Computed values

Task: estimate the r2SCAN+rVV10 result for BiCu2O3 (I4/mmm).
Answer: density 8.44 g cm⁻³, atomization energy per atom 4.10 eV per atom and DOS(E_F) 0.201 per eV per atom

Q: What does DFT (PBEsol) give for Fe₂AlB₂ MAB phase(111) surface?
A: The electron work function is 5.02 eV.

Q: What does DFT (r2SCAN) give for niobium(III) oxide (Nb₂O₃) (C2/c, no. 15)?
A: The magnetic moment per atom is 0.00 μB/atom.

Q: What does DFT (r2SCAN) give for Y₂CoNi₉ (Pmma, no. 51)?
A: The shear modulus of elasticity is 74 GPa and the Young's modulus of elasticity is 192 GPa.

Task: estimate the the RPA on the volume (on r2SCAN's orbitals) result for ThC (P-3m1).
Answer: V_RPA 19.09 Å3/atom
In experiments on ThC (Fm-3m), the volume is 24.46 Å³/atom (diffraction).

Task: estimate the r2SCAN+U result for Mn₃TiTc₂O₉(310) surface (Cc, no. 9).
Answer: surface formation energy 1.50 J/m^2

Task: estimate the DFT (r2SCAN) result for YCuZn₄ (P-6m2, no. 187).
Answer: ΔH_f -0.35 eV per atom

Q: What does DFT (r2SCAN) give for Ni₂Pd₂Pt (I4/mmm, no. 139)?
A: The highest magnetic moment on any atom is 1.03 μB, the saturation magnetic polarisation J_s is 0.51 T, the spin polarization ratio at the Fermi energy (absolute value) is 68 % and the energetic preference for ferromagnetism over the lowest-lying alternative ordering is 11 meV per magnetic atom.